Simulation summary

At the PBEsol level, TiN (I4/mmm) (at 10 GPa) shows a volume of 9.0 A^3/atom. In the lab, TiN (Fm-3m) at ambient pressure shows a volume of 9.51 Å³/atom (diffraction).
At the PET-OMAD-S (machine-learned potential) level, TiMoN2 (P4/mmm) shows a volume of 9.6 A^3/atom.
According to PBEsol, ZrTa2N3 (P-3m1) has a volume of 10.9 A^3/atom.
At the LAK level, IrCu (R-3m) shows a volume of 13.6 A^3/atom.
At the r2SCAN level, NaBeSb (P63/mmc) (-0.8% biaxial strain in the (0001) plane) shows a volume of 22.8 A^3/atom. When unstrained NaBeSb (P63/mmc) is measured, the volume is 23.10 Å³/atom (diffraction).
At the r2SCAN level, Ta3Al5 (Pmmm) (+2.4% (010) biaxial strain) shows a volume of 16.5 A^3/atom.
At the PBE+D3(BJ) level, ordered In0.5Ga0.5Te (P-6m2) shows a volume of 32.5 A^3/atom.
At the PET-OMAD-S+D3(BJ) (machine-learned potential) level, BaCa2F6 (P-3m1) (-1.6% biaxial strain in the (0001) plane) shows a volume of 14.7 A^3/atom.
At the SevenNet-0 (machine-learned potential) level, LiRuSc2 (Fm-3m) shows a volume of 17.5 A^3/atom.
At the PET-MAD-S 1.6 (machine-learned potential) level, zinc-blende aluminum arsenide (F-43m) shows a volume of 22.9 A^3/atom. In experiments on it, the volume is 22.67 Å³/atom (diffraction).
According to PET-OMAD-S (machine-learned potential), HfZr2SiO8 (I-4) (pressure: 20 GPa) has a volume of 9.8 A^3/atom.
According to PBE+D3(BJ), 2H-tin disulfide has a volume of 22.5 A^3/atom.
At the vdW-DF-cx level, ordered WS1.25Te0.75 (P3m1) (uniaxial [1-100] strain of +2%) shows a volume of 20.5 A^3/atom.
According to PBE+D3(BJ), InGa3SeS3 (P3m1) (-2% uniaxial strain along [0001]) has a volume of 23.1 A^3/atom.
According to PBEsol, ordered Zr0.5Hf0.5O2 (P4/mmm) has a volume of 10.8 A^3/atom.
According to LDA, ordered Mg0.75Cd0.25O (Pm-3m) has a volume of 10.4 A^3/atom.